| Crystal | Symmetry | Case | Theory | Result | observed |
|---|---|---|---|---|---|
| ordered ZnSe0.5Te0.5 | P-4m2 | - | DFT (PBE) | volume 26.4 Å³/atom | - |
| CdCN2 | R-3m | - | GW (G₀W₀@PBEsol) | calculated direct band gap 3.693 eV | - |
| zinc-blende BeSe | F-43m | +2.4% uniaxial strain along [110], other dimensions held | DFT (PBE) | calculated direct band gap 3.965 eV | unstrained BeSe (zincblende, F-43m): smallest direct gap 5.5 eV (direct gap at zone centre) |
| AlB2-type TaB2 | P6/mmm | -3.6% uniaxial strain along [11-20] | DFT (PBEsol) | calculated band gap Eg 0.00 eV | unstrained TaB2 (P6/mmm): band gap 0 eV (metallic, no gap) |
| rock-salt ZrN | Fm-3m | - | DFT (PBEsol) | unit-cell edge length a 4.552 Å; ρ 7.410 g/cc; mean nearest-neighbor separation 2.276 Å; shortest Zr–X distance (X in the first shell) 2.276 Å; first-shell Zr bond distance (max.) 2.276 Å | a = 4.6 Å (fcc), density 7.3 g/cm³ (cubic, 293 K) |
| Mg2Si (magnesium silicide) | Fm-3m | -1.6% biaxial strain in the (001) plane | hybrid DFT (HSE06) | calculated direct band gap 2.693 eV | unstrained Mg2Si (antifluorite, Fm-3m): smallest direct gap 2.27 eV (E0 transition at k = 0, tentative assignment, electroreflectance) |
| alpha-Sn | Fd-3m | - | PBEsol+D3(BJ) | near-Fermi-level density of states (DOS, window half-width ≈ 0.2 eV) 0.065 states/eV per atom | - |
| chalcopyrite-type LiPN2 | - | - | AM05 | mh* (harmonic average over directions) 1.215 m_0 | - |
| AlVC2 (aluminum vanadium carbide) | R-3m | on the lattice of AlNbC2 | DFT (PBE) | near-Fermi-level density of states (DOS, window half-width ≈ 0.2 eV) 0.305 states/eV per atom; ⟨vF⟩ 4.368 10⁵ m/s | - |
| intermetallic ScNi | Pm-3m | at 4 GPa | r2SCAN+rVV10 | near-Fermi-level density of states (DOS, window half-width ≈ 0.2 eV) 0.598 states/eV per atom; ⟨vF⟩ 6.646 10⁵ m/s | - |
| TiHfCAs | P3m1 | - | DFT (r2SCAN) | heat of formation -0.84 eV atom⁻¹ | - |
| Al3PAs2 | P3m1 | +1% biaxial strain in the (10-10) plane | DFT (r2SCAN) | CBM effective mass 0.33 m_0 | - |
| löllingite-type RuAs2 | - | - | DFT (PBEsol) | unit-cell edge length a 5.432 Å; b lattice parameter 6.171 Å; unit-cell parameter c 2.966 Å; ρ 8.381 g/cc; mean nearest-neighbor separation 2.435 Å; shortest Ru–X distance (X in the first shell) 2.435 Å | a = 5.41, b = 6.17 Å (on the paper's own axes), density 8.25 g/cm³ (anduoite (marcasite type)) |
| ordered Sc0.75Al0.25N | I4/mmm | +1% biaxial strain in the (001) plane, other dimensions held | DFT (PBEsol) | CBM effective mass 0.22 m_0 | - |
| rock-salt NaF | Fm-3m | - | DFT (r2SCAN) | calculated band gap Eg 7.19 eV | band gap 11.5 eV |
| LuNiBC | P4/nmm | - | DFT (r2SCAN) | near-Fermi-level density of states (DOS, window half-width ≈ 0.2 eV) 0.171 states/eV per atom | - |